With r²SCAN+D3(BJ), we obtain for AuCl3 (space group P21/c) (pressure: 1 GPa) a cell volume per atom of 24.3 Å^3/atom. When AuCl3 (P21/c) at ambient pressure is measured, the volume is 26.81 Å³/atom (diffraction). With MACE-MPA-0 (machine-learned potential), we obtain for Sn3Pu (space group Pm-3m) (remark: not the ground state) a cell volume per atom of 25.6 Å^3/atom. As measured, it has a volume of 24.81 Å³/atom (diffraction). Calculations on Co6MoTi (space group P-6m2) (biaxially strained by -2% in the (0001) plane) with EAM (force field) yield a cell volume per atom of 12.0 Å^3/atom. Calculations on delafossite PdCoO2 (space group R-3m) with DFT (PBEsol) yield a cell volume per atom of 10.1 Å^3/atom. With DFT (PBEsol), we obtain for Zn2Ni2NbTi (space group P-3m1) (biaxially strained by -0.75% in the (0001) plane) a cell volume per atom of 13.0 Å^3/atom. With MACE-MPA-0 (machine-learned potential), we obtain for GaAl3In6P10 (space group Pm) (biaxially strained by -3% in the (100) plane) a cell volume per atom of 23.3 Å^3/atom. Calculations on Al3Mn4Ti2 (space group P-3m1) with DFT (PBEsol) yield a cell volume per atom of 12.7 Å^3/atom. Calculations on Al5RhTi2 (space group C2/m) with TM yield a cell volume per atom of 15.2 Å^3/atom.